BaAu2S2 (I41/amd): theory against experiment

Band gap
- calculated, r2SCAN+rVV10: 1.79 eV
- calculated, hybrid DFT (HSE06): 2.46 eV
- calculated, HSEsol: 2.36 eV
- calculated, DFT-PBE: 1.68 eV
- calculated, DFT (r2SCAN): 1.90 eV
- calculated, r2SCANh: 2.50 eV
- calculated, TASK: 2.68 eV
- lab: 2.49 eV (optical gap, at an unstated temperature)

Volume
- calculated, r2SCAN+rVV10: 26.3 Å³/atom
- calculated, r2SCANh: 27.1 Å³/atom
- calculated, hybrid DFT (HSE06): 27.45 Å³/atom
- calculated, DFT (r2SCAN): 27.08 Å³/atom
- calculated, DFT-PBE: 27.76 Å³/atom
- calculated, HSEsol: 26.16 Å³/atom
- calculated, the RPA on the volume (on PBEsol's orbitals): 26.47 Å³/atom
- lab: 26.10 Å³/atom (293 K, diffraction)